First-principles data

monoclinic Ru4Rh2NiAl7 (space group C2/m)
functional: r2SCAN+SOC
electronic DOS in a window of about ±0.4 eV centered on the Fermi energy: 0.290 states/eV per atom

La2Mn2CSi2 (space group C2/m)
functional: GGA-PBEsol
V/N: 17.4 Å3/atom

Co4PtPdNi2 (space group Cmmm), at 10 GPa
functional: GGA-PBEsol
polycrystalline longitudinal elastic wave velocity v_l: 6.119 km/s
v_t (polycrystal): 3.271 km/s
Θ_D (elastic): 485.9 K

rhombohedral Ga5N2Sb3 (space group R3m)
functional: PET-OMat-S (machine-learned potential)
formation enthalpy: 0.18 eV per atom

rhombohedral In6BP2Sb5 (space group R3m)
functional: PET-MAD-S 1.6 (machine-learned potential)
remark: without LO-TO splitting
ω_max(Γ): 682 cm^-1

hexagonal ZrRuSi (space group P-62m), +4.5% uniaxial strain along [11-20]
functional: GGA-PBEsol
n at 193 nm: 1.973
extinction coefficient at 193 nm: 2.024

monoclinic HgZn4S2Te3 (space group Cm), -0.75% biaxial strain in the (001) plane
functional: r²SCAN
calculated E_g (direct): 1.008 eV

monoclinic CdPb4Te2Se3 (space group Cm)
functional: PBE0
calculated E_g: 1.62 eV

orthorhombic Ba4CoCuSi6 (space group Fmm2)
functional: SevenNet-0 (machine-learned potential)
formation enthalpy: -0.45 eV per atom

orthorhombic scandium digermanide (space group Cmcm)
functional: LAK
electronic DOS in a window of about ±0.2 eV centered on the Fermi energy: 0.364 states/eV per atom

α-lead dioxide (space group Pbcn), -1.6% uniaxial strain along [001]
functional: PET-OMAD-S (machine-learned potential)
V/N: 13.7 Å3/atom
experiment: unstrained PbO2 (Pbcn): volume 13.49 Å³/atom (diffraction)

monoclinic Pb4HfZr3S12 (space group Pm)
functional: GGA-PBEsol
calculated E_g (direct): 1.069 eV

gamma-titanium aluminide (space group P4/mmm)
functional: LAK
V/N: 16.4 Å3/atom

tetragonal TiPd2 (space group I4/mmm)
functional: PET-OMAD-S (machine-learned potential)
V/N: 14.9 Å3/atom

cubic Sn3As4 (space group P-43m), at 3 GPa
functional: PBEsol+D3
remark: doubtful: the gap is so narrow that the bands may be inverted
average electron effective mass: 0.23 m0

CsCl-type plutonium monotelluride
functional: vdW-DF2
calculated E_g: 0.00 eV

Nb3Mn5Co3Al (space group P3m1)
functional: HSEsol
electronic DOS in a window of about ±0.4 eV centered on the Fermi energy: 0.671 states/eV per atom

SrCu2O4 (space group I41/a)
functional: GGA-PBEsol
formation enthalpy: -1.36 eV per atom

hexagonal Au2Bi3 (space group P63/mmc)
functional: GGA-PBEsol
compression modulus: 81 GPa

monoclinic VAu4 (space group C2/m), +3% biaxial strain in the (100) plane
functional: GGA-PBEsol
net spin moment: 0.00 Bohr magnetons per atom
experiment: unstrained VAu4 (I4/m): saturation moment per atom 0.2013 μB (pulsed-field magnetization)

hexagonal close-packed platinum
functional: GGA-PBEsol
V/N: 15.1 Å3/atom
experiment: Pt (Fm-3m): volume 15.09 Å³/atom (diffraction)

cubic Li3Ga (space group Fm-3m)
functional: r²SCAN
remark: doubtful
average distance from each atom to its closest neighbor: 2.732 Å
a: 6.308 Å
average Li-site bond length (8 nearest neighbors): 2.732 Å

trigonal gallium dibromide (space group P-3m1)
functional: rev-vdW-DF2
V/N: 27.0 Å3/atom

Cu2ZnSiSSe3 (space group Cm)
functional: GGA-PBEsol
extinction coefficient at 193 nm: 2.081

monoclinic Pb2Hg2STe3 (space group C2/m)
functional: LDA
remark: doubtful: it includes the strain energy of another functional's geometry
formation enthalpy: -0.24 eV per atom

orthorhombic PdAg2Se (space group Cmcm)
functional: GGA-PBEsol
electronic DOS in a window of about ±0.2 eV centered on the Fermi energy: 0.146 states/eV per atom

TaTi3C2Si2 (space group Pmm2), at 3 GPa
functional: GGA-PBEsol
V/N: 13.3 Å3/atom

tetragonal CoPt6Sn (space group P4/mmm), +1% biaxial strain in the (001) plane
functional: GGA-PBEsol
V/N: 15.2 Å3/atom

delafossite ScCuO2 (space group R-3m), +4.5% biaxial strain in the (0001) plane
functional: TPSS
remark: doubtful
harmonic mean of the directional hole effective masses: 1.041 m0

tetragonal HfTa2N (space group P4/nmm)
functional: GGA-PBEsol
V/N: 14.8 Å3/atom

Hf3NbO8 (space group Cmmm), +4.5% uniaxial strain along [010]
functional: r2SCAN+SOC
calculated E_g: 0.00 eV

rhombohedral Ta2VFe3 (space group R-3m)
functional: LDA
electronic DOS in a window of about ±0.2 eV centered on the Fermi energy: 1.383 states/eV per atom
largest local magnetic moment (spin contribution): 0.000 μB